Computed values

| crystal | space group | experiment | theory | result |
|---|---|---|---|---|
| ordered InAs₀.₂₅P₀.₇₅ | P4̄3m, #215 | - | PET-OMat-S (machine-learned potential) | Voigt–Reuss–Hill shear modulus 29.85 GPa; Young's modulus (Voigt–Reuss–Hill average) 75.84 GPa; stiffness matrix element C11 81.14 GPa; stiffness matrix element C12 42.07 GPa; stiffness matrix element C44 39.65 GPa; Poisson's ratio (Voigt–Reuss–Hill average) 0.271 |
| CsCl-type CsBr | Pm-3m | shear modulus = 8.8 GPa (cubic, 293 K, polycrystal average from single-crystal data), Young's modulus = 23 GPa (cubic, 293 K, polycrystalline average calculated from single-crystal elastic data), C11 = 30.63 GPa (CsCl type, single crystal, 298 K, adiabatic), C12 = 10.3 GPa (at 4.2 K, on a single crystal), C44 = 7.49 GPa (cubic, single crystal, 298 K), Poisson's ratio = 0.266 (CsCl structure, 293 K, Hill average of single-crystal constants, ultrasonic pulse) | PBE | Voigt–Reuss–Hill shear modulus 6.92 GPa; Young's modulus (Voigt–Reuss–Hill average) 17.45 GPa; stiffness matrix element C11 27.37 GPa; stiffness matrix element C12 4.63 GPa; stiffness matrix element C44 4.90 GPa; Poisson's ratio (Voigt–Reuss–Hill average) 0.262 |
| Al₄BSbAs₄ | Imm2, #44 | - | SevenNet-0 (machine-learned potential) | Voigt–Reuss–Hill shear modulus 30.45 GPa; Young's modulus (Voigt–Reuss–Hill average) 79.62 GPa; largest normal-mode wavenumber at the simulation cell's Brillouin-zone center 554.2 cm-1; enthalpy of mixing ΔH_mix from the Imm2 end members Al₄BSb₅ and Al₄BAs₅ -22.76 meV/atom; Poisson's ratio (Voigt–Reuss–Hill average) 0.308; empirical-model Hv 4.597 GPa |
| TiNb₂Al₉ | C2/m, #12 | - | PET-OMAD-S (machine-learned potential) | Voigt–Reuss–Hill shear modulus 87.34 GPa; Young's modulus (Voigt–Reuss–Hill average) 207.1 GPa; Poisson's ratio (Voigt–Reuss–Hill average) 0.185; longitudinal wave velocity of the polycrystalline aggregate 7.324 km s⁻¹; shear sound speed (polycrystalline) 4.551 km s⁻¹; ΘD (elastic) 597.3 K |